{"formula": "tetragonal ZnCu4La5(110) surface", "sg": "P4/mmm, tetragonal", "case": "d_slab = 5.1 Å", "xc": "HSEsol", "density of states N(E) averaged over approximately EF ± 0.2 eV [states/eV per atom]": 0.888}
{"formula": "tetragonal Ni5Pt2Fe3", "sg": "P4/mmm, tetragonal", "xc": "DFT (PBEsol)", "calculated band-gap energy [eV]": 0.0}
{"formula": "trigonal Pb3SSe2(11-20) surface", "sg": "P-3m1, trigonal", "case": "d_slab = 4.3 Å", "xc": "optB86b-vdW", "remark": "doubtful: it includes the strain energy of another functional's geometry", "surface energy σ [J/m^2]": 0.4}
{"formula": "trigonal Zr2CN", "sg": "P3m1, trigonal", "xc": "r2SCAN meta-GGA", "density of states N(E) averaged over approximately EF ± 0.4 eV [states/eV per atom]": 0.242}
{"formula": "Pb2Bi2S5", "sg": "P-3m1", "case": "sheet, 1 layer", "xc": "LAK", "remark": "doubtful: it includes the strain energy of another functional's geometry", "E_form [eV atom⁻¹]": -0.5}
{"formula": "In4AuRh", "case": "(101)-oriented slab, ≈7-Å-thick layer, film plane {111} in the underlying cubic frame, outermost In exchanged for Tl", "xc": "HSE06 hybrid DFT", "work function φ [eV]": 3.9}
{"formula": "wolframite-type indium orthoniobate", "case": "Zn replacing Nb, 1-in-4 replacement", "xc": "DFT (PBEsol)", "calculated widest DOS gap near the Fermi level EF [eV]": 2.916, "calculated HOMO-LUMO energy gap ΔEHL [eV]": 0.000}
{"formula": "AlNb2C MAX phase", "sg": "P63/mmc, hexagonal", "case": "Sn replacing Al, 25% Sn doping", "xc": "DFT (PBEsol)", "density of states N(E) averaged over approximately EF ± 0.4 eV [states/eV per atom]": 0.414}
{"formula": "orthorhombic strontium tin oxide", "sg": "Pnma, orthorhombic", "xc": "r2SCANh", "calculated widest DOS gap near the Fermi level EF [eV]": 3.550, "calculated HOMO-LUMO energy gap ΔEHL [eV]": 3.550, "experiment": "band gap 4.1 eV"}
{"formula": "orthorhombic PtIr5Sc6", "sg": "Cmmm, orthorhombic", "case": "neutral Ir monovacancy (site 2 of 3), calculated in a cell of 36 atoms", "xc": "r2SCAN+SOC", "remark": "doubtful", "density of states N(E) averaged over approximately EF ± 0.4 eV [states/eV per atom]": 0.363}
{"formula": "ordered In0.5Al0.5Cl3", "case": "Se replacing Cl in a sheet, 1-in-24 replacement", "xc": "r2SCAN+D3(BJ)-ATM", "remark": "doubtful", "electron affinity χ [eV]": 6.1}
{"formula": "NiTe", "sg": "R3m", "case": "(11-20) surface, 20.7 Å film", "xc": "r2SCAN+rVV10+SOC", "work function φ [eV]": 4.7}